{"formula": "Cs₂PdF₃Cl", "sg": "Amm2", "xc": "HSE06", "remark": "without LO-TO splitting", "maximum zone-center phonon frequency (no LO-TO splitting) [cm⁻¹]": 502}
{"formula": "zinc-blende InP", "sg": "F-43m", "case": "+1.2% shear strain between [110] and [001]", "xc": "PBEsol", "E(ε) − E(0) [meV/atom]": 0.493, "shear stress [GPa]": 0.518}
{"formula": "Y₄Sn₂N", "sg": "I4/mmm", "xc": "r2SCAN", "E_f [eV/atom]": -1.2}
{"formula": "In₂GaP₃", "sg": "R3", "xc": "HSE06", "calculated smallest valence-to-conduction band gap at the same k-point [eV]": 1.493, "hole effective mass (harmonic mean over directions) [m_e]": 0.240}
{"formula": "LaYCu₂", "sg": "Amm2", "xc": "r2SCAN", "DOS within ~0.2 eV of E_F [states/eV per atom]": 0.839, "⟨v_F⟩ [10⁵ m/s]": 2.897, "ħω_p (directional average) [eV]": 3.262, "orientation-averaged ρλ product [10⁻¹⁶ Ω m²]": 17.87}
{"formula": "ScAuAg", "sg": "P4/mmm", "xc": "HSE06", "DOS within ~0.4 eV of E_F [states/eV per atom]": 0.291}
{"formula": "SbS2", "sg": "C2/m", "xc": "DD-r2SCANH", "calculated smallest valence-to-conduction band gap at the same k-point [eV]": 1.328}
{"formula": "Mn₂GeSe₄", "sg": "Cmmm", "case": "at the lattice parameters of Mn₂SnSe₄", "xc": "HISS", "remark": "doubtful", "calculated smallest valence-to-conduction band gap at the same k-point [eV]": 1.289}
{"formula": "Si7C", "sg": "Pmm2", "case": "-2.4% uniaxial strain along [100]", "xc": "LAK", "average volume per atom [Å³ per atom]": 17}
{"formula": "ordered Hf₀.₅Zr₀.₅Se₁.₅Te₀.₅", "sg": "P3m1", "xc": "vdW-DF3-opt2", "average volume per atom [Å³ per atom]": 26}
{"formula": "Ga3AlPBi3", "sg": "Pmm2", "xc": "PET-MAD-S 1.6 (machine-learned potential)", "E_f [eV/atom]": -0.1}
{"formula": "CdSnTeO₆", "sg": "P312", "xc": "LAK", "hole effective mass (harmonic mean over directions) [m_e]": 4.164}
{"formula": "Li7TaO6", "sg": "R3", "case": "-2.4% biaxial strain in the (0001) plane", "xc": "PBEsol", "wavenumber of the lowest-lying optical phonon at the Brillouin zone centre (negative if imaginary) [cm⁻¹]": 194.9, "average electronic part of the relative permittivity": 3.497, "zero-frequency electronic refractive index (directional average)": 1.870, "extraordinary minus ordinary refractive index": 0.069}
{"formula": "Mn₂CoGe", "sg": "F4̄3m", "case": "-3% biaxial (001) strain at constant perpendicular cell length", "xc": "PBEsol", "net magnetization [μB per atom]": 0.8, "measured": "unstrained Mn2CoGe (F-43m): saturation moment per atom 0.7475 μB (polycrystal, 5 K, SQUID)"}
{"formula": "ordered Mg₀.₅Zn₀.₅O", "sg": "P4/mmm", "case": "uniaxial strain ∥ [110]: +0.5%", "xc": "PBEsol", "E(ε) − E(0) [meV/atom]": 0.080, "σ (uniaxial, tension positive) [GPa]": 0.954}
{"formula": "EuMn₂Sb₂", "sg": "P3m1", "xc": "r2SCAN+SOC", "DOS within ~0.2 eV of E_F [states/eV per atom]": 0.795, "largest atomic spin magnetic moment [μ_B]": 6.490, "maximum magnitude of the site-projected orbital moment [μ_B]": 0.236}
{"formula": "NbCu2Zn3", "sg": "P4/mmm", "xc": "PBEsol", "DOS within ~0.2 eV of E_F [states/eV per atom]": 0.368, "G_H [GPa]": 62.17, "VRH-averaged elastic modulus E [GPa]": 163.4, "C11 [GPa]": 212.2, "C12 [GPa]": 106.8, "C13 [GPa]": 129.1}
{"formula": "Cs₂MoOBr₅", "sg": "I4mm", "case": "(001) in-plane biaxial strain of -3%", "xc": "PBEsol+U", "largest atomic spin magnetic moment [μ_B]": 0.957}
{"formula": "SbNSe", "sg": "P21/c", "xc": "rVV10", "average volume per atom [Å³ per atom]": 32}
{"formula": "perovskite potassium tantalum oxide", "case": "(110) in-plane biaxial strain of -1.5%", "xc": "DD-r2SCANH", "calculated smallest valence-to-conduction band gap at the same k-point [eV]": 4.612, "measured": "unstrained KTaO3 (Pm-3m): smallest direct gap 4.15 eV (295 K, spectroscopic ellipsometry)"}
{"formula": "zircon-type scandium orthovanadate", "sg": "I4₁/amd", "xc": "PBEsol", "E_f [eV/atom]": -3.0}
{"formula": "Ni7PdSi4", "sg": "I-42m", "xc": "r2SCAN", "C33 [GPa]": 215.4, "C44 [GPa]": 81.56, "Hill-averaged Poisson ratio": 0.354, "longitudinal wave velocity of the polycrystalline aggregate [km/s]": 6.147, "speed of sound (shear waves, polycrystal) [km/s]": 2.921, "Debye temperature (elastic) [K]": 420.8}
{"formula": "Pd₂PtCu", "sg": "P4/mmm", "xc": "PBEsol", "DOS within ~0.2 eV of E_F [states/eV per atom]": 1.550, "⟨v_F⟩ [10⁵ m/s]": 2.659, "G_H [GPa]": 63.23, "VRH-averaged elastic modulus E [GPa]": 172.7, "C11 [GPa]": 335.8, "C12 [GPa]": 130.7}
{"formula": "RbScSnBr6", "sg": "P312", "xc": "r2SCAN", "a [angstrom]": 7.365, "c-axis lattice parameter [angstrom]": 7.380, "calculated density [g/cc]": 3.489, "mean nearest-neighbor separation [angstrom]": 2.786}